Simulation summary

At the r²SCAN level, the (100) surface of Be$_{13}$Al$_2$Si$_{13}$P$_{28}$ [P1, #1] (remark: may be polar) shows a surface energy γ of 1.2 J/m^2. At the r²SCAN level, Sb$_2$O$_3$ [P2$_1$/m, #11] shows an average volume per atom of 19 Å3/atom. Experiment gives Sb2O3 (Fd-3m) a volume of 17.17 Å³/atom (diffraction). According to r²SCAN, BaGeC [R-3m] has a magnetization M of 0.0 Bohr magnetons per atom. According to r2SCAN+rVV10, UOTe [P4/nmm] has a magnetization M of 0.7 Bohr magnetons per atom. At the r²SCAN level, PdCu [R-3m] shows a formation energy from the elements of 0.0 eV/atom. As measured, PdCu (Pm-3m) has a formation enthalpy of -25.3 kJ/mol. According to r2SCAN+U, Cu$_2$Ta$_4$O$_{11}$ [C2/c, #15] has a D$_{calc}$ of 8.16 g/cm³ and an E$_{hull}$ (compound itself excluded from the hull) of 21 meV per atom. At the r²SCAN level, Ba$_2$IrSi$_3$ [P6/mmm, #191] shows a modulus of rigidity of 37 GPa and a Young's modulus (Y) of 91 GPa. At the HSE06 level, GdInBr$_6$ [C2, #5] shows a theoretical energy band gap of 3.7 eV. According to HSE06, Cu$_4$TiS$_4$ [I-42m, #121] has a magnetization M of 0.0 Bohr magnetons per atom. According to HSEsol, Mg23Sb2Se15S8 [P1] has a theoretical fundamental gap including spin–orbit effects of 1.54 eV, a D$_{calc}$ of 3.08 g/cm³ and an E$_{hull}$ (compound itself excluded from the hull) of 135 meV per atom. According to r²SCAN, the (001) surface of V2TeO7 [P212121] has an ionization energy of 8.2 eV. At the r2SCAN+rVV10 level, the (0001) surface of Bi$_3$TeS$_2$ [P-3m1, #164] shows a work function of 5.3 eV. At the r2SCAN+rVV10 level, CdSc$_2$Te$_4$ [Fd-3m, #227] shows a magnetization M of 0.0 Bohr magnetons per atom. According to r²SCAN, the (111) surface of ScMgPt$_2$ [Fm-3m, #225] has a work function of 3.9 eV. At the an optimally tuned hybrid with spin-orbit coupling level, BaCu$_2$SnS$_4$ [C222$_1$, #20] shows a theoretical energy band gap of 2.6 eV. Experiment gives BaCu2SnS4 (phase not stated) a band gap of 2.0 eV (approximate experimental value). According to PBEsol, Cs$_3$Sc$_8$Zr$_3$Se$_{16}$ [R3m, #160] has a D$_{calc}$ of 5.12 g/cm³, an E$_{hull}$ (compound itself excluded from the hull) of 43 meV per atom and a density of states at the Fermi level of 0.29 per eV per atom.